VInF3 (space group Pm-3m), biaxial ε∥ = -3%, (111) plane by PBEsol+SOC => net magnetic moment 0.00 μB per atom
Mn2CoSn (space group F-43m), biaxial ε∥ = -2%, (111) plane by r²SCAN (remark: doubtful: a reported test of magnetic order or of stability may not show what is said of it) => net magnetic moment 2.24 μB per atom [experimental value: unstrained Mn2CoSn (F-43m): saturation moment per atom = 0.745 μB (polycrystal, 5 K, SQUID)]
BiFeO3 (space group Pm) by PBEsol (remark: not the ground state) => net magnetic moment 0.95 μB per atom [experimental value: BiFeO3 (perovskite): saturation moment per atom = 0.01 μB (in a saturating field, 5 K, weak ferromagnetism of canted antiferromagnet, epitaxial film, SQUID magnetometry)]
YOsH6 (space group R-3m) by r²SCAN+SOC => net magnetic moment 0.11 μB per atom
NiPtGe (space group F-43m), constrained to the PdPtGe lattice by WC => net magnetic moment 0.00 μB per atom
AgCr2BiCl8 (space group I422) by HSE06 (remark: not the ground state) => net magnetic moment 0.67 μB per atom
ReFeCo (space group P3m1) by HLE17 => net magnetic moment 1.44 μB per atom
Pb2FeWO6 (space group Fm-3m) by r²SCAN => net magnetic moment 0.40 μB per atom
CoNiAgIr (space group Pmm2), +0.5% uniaxial strain along [010] by vdW-DF-cx => net magnetic moment 0.67 μB per atom
RbFeF6 (space group R-3m) by LDA => net magnetic moment 0.38 μB per atom
EuIr3B2 (space group P6/mmm) by LDA (VWN) => net magnetic moment 1.11 μB per atom
MoNi3 (space group I4/mmm), constrained to the MoPt3 lattice by PBEsol => net magnetic moment 0.00 μB per atom